DFT results

When ordered PbSe₀.₅Te₀.₅ (R3m, #160) is calculated with AM05, the volume is 41.8 Å³/atom.
We ran PBEsol on HgPb₂STe₂ (P3m1, #156) and found that its E_f is -0.17 eV per atom.
We ran LDA on TaGe (P63/mmc) (remark: doubtful) and found that its volume is 21.0 Å³/atom.
When ordered PbS₀.₆Te₀.₄ (R3̄m, #166) is calculated with MACE-MPA-0 (machine-learned potential), the volume is 30.4 Å³/atom.
We ran r2SCAN on KO4Br (I41/a) and found that its theoretical VBM–CBM gap is 3.55 eV.
We ran PBE on TiGe₃O₈ (Immm, #71) and found that its E_f is -1.95 eV per atom.
We ran PBE+D3(BJ) on Ti2CO2 (I-4m2) (on the lattice of Ge2CO2) (remark: doubtful) and found that its static k value is 17.1.
We ran PBEsol on Pt4Ni2Ge2Si (Amm2) (-3% biaxial strain in the (001) plane) and found that its unit-cell edge length a is 3.404 angstrom, its cell length b is 10.76 angstrom, its c is 6.686 angstrom, its theoretical density is 14.52 g/cm^3, its ⟨dNN⟩ is 2.381 angstrom and its min. Si–1NN distance is 2.387 angstrom.
Experimentally, unstrained PbCl2 (orthorhombic, Pnma) has a band gap of 4.88 eV (298 K). We ran PBEsol on cotunnite (PbCl₂) (Pnma, #62) ((001) biaxial strain, ε = +3%) and found that its theoretical VBM–CBM gap is 3.65 eV.
As measured, Ta (Im-3m) has a plasma energy of 6.2 eV. We ran LDA on body-centered cubic Ta and found that its mean density of states in a window of roughly ±0.2 eV centred on EF is 1.312 states/eV per atom, its direction-averaged ωp is 9.557 eV and its ⟨ρλ⟩ (orientational average) is 3.920 10⁻¹⁶ Ω m².
We ran PBE on Sc6Co6NiAl16 (Fm-3m) and found that its maximum atom-resolved spin moment is 0.000 μ_B.
When SnTaS₃Se (P3m1, #156) is calculated with PBE+rVV10L, the mean density of states in a window of roughly ±0.2 eV centred on EF is 0.449 states/eV per atom.
When ordered WS₁.₅Se₀.₅ (P3m1, #156) is calculated with PBE, the theoretical minimum direct band gap is 1.464 eV.
Measurements on ZnS (hexagonal (C6v)) at ambient pressure find an electron mass of 0.28 m_e (single crystal). When 8H-ZnS (P6₃mc, #186) (at p = 4 GPa) is calculated with PBEsol, the effective mass of electrons is 0.18 m_e.
When NbMo2 (Fmmm) is calculated with PET-MAD-S 1.6 (machine-learned potential), the wavenumber of the lowest-lying optical phonon at the Brillouin zone centre (negative if imaginary) is 121.7 cm⁻¹.
We ran MACE-MPA-0+D3(BJ) (machine-learned potential) on Hf₂ZnMgO₆ (R3, #146) and found that its volume is 11.6 Å³/atom.
When Rh (P6₃/mmc, #194) is calculated with PBE, the wavenumber of the lowest-lying optical phonon at the Brillouin zone centre (negative if imaginary) is 89.07 cm⁻¹.
We ran PBE on PtCoF₄ (Cmmm, #65) (remark: doubtful: the run may have ended in a false, metastable or unconverged electronic or spin state) and found that its magnetization M is 0.17 μB/atom.
When In3GaTe4 (P3m1) (+2% biaxial strain in the (0001) plane) is calculated with PBE+D3(BJ), the out-of-plane strain ε⊥ for the (0001) orientation is -1.317 %.
When ReWS₂Se₂ (P6̄m2, #187) is calculated with PBE, the mean density of states in a window of roughly ±0.2 eV centred on EF is 0.483 states/eV per atom, the spin polarization ratio near the Fermi energy is 2.56 % and the maximum atom-resolved spin moment is 0.204 μ_B.
When Zr3Ti4N7 (C2/m) is calculated with r2SCAN+SOC (remark: doubtful: it includes the strain energy of another functional's geometry), the E_f is -1.88 eV per atom.
We ran TPSS on Ni2Ag3Cu2Ga (Pmmm) and found that its total DOS at the Fermi energy is 0.306 states/eV per atom.
When AlMoTiC (P3̄m1, #164) (at p = 6 GPa) is calculated with PBEsol, the volume is 12.8 Å³/atom.
We ran r2SCAN on Ba₆SiGeO₁₀ (I4̄2m, #121) ((110) biaxial strain, ε = +1%) and found that its unit-cell edge length a is 7.310 angstrom, its c is 11.57 angstrom, its theoretical density is 5.826 g/cm^3, its ⟨dNN⟩ is 2.140 angstrom, its min. Si–1NN distance is 1.649 angstrom and its distance from Si to its farthest first-shell neighbor is 1.650 angstrom.
When Mn3IrN (P-4m2) is calculated with r2SCAN, the magnetization M is 0.00 μB/atom.
When Ru₃LuSi₂ (P6/mmm, #191) is calculated with PBEsol (remark: doubtful), the mean density of states in a window of roughly ±0.2 eV centred on EF is 0.787 states/eV per atom.
We ran revPBE+D3(BJ) on Sn₂CuAu (P3̄m1, #164) (+1.5% [11̄00] uniaxial strain) and found that its energy difference ΔE with respect to the unstrained lattice is 0.330 meV/atom and its longitudinal stress in uniaxial tension (+) or compression (−) is 0.556 GPa.
We ran MACE-MPA-0 (machine-learned potential) on Li₂AsBiO₆ (R3, #146) and found that its wavenumber of the lowest-lying optical phonon at the Brillouin zone centre (negative if imaginary) is 104.5 cm⁻¹.
In the lab, LiC (Immm) shows a volume of 11.99 Å³/atom (diffraction). When LiC (Immm, #71) is calculated with r2SCAN+D3(BJ), the volume is 11.4 Å³/atom.
In the lab, unstrained SiC (α, hexagonal, P63mc) shows a hole mass of 1 m_e. When 24R-SiC ((0001) biaxial strain, ε = +2%) is calculated with vdW-DF, the hole conductivity effective mass (directional harmonic mean) is 0.538 m_e.
We ran PBEsol on epsilon-SnAg₃ (Pmmn, #59) and found that its distance from Sn to its farthest first-shell neighbor is 2.982 angstrom.
When InGa2Al3P6 (Pm) is calculated with MACE-MPA-0 (machine-learned potential), the volume is 21.7 Å³/atom.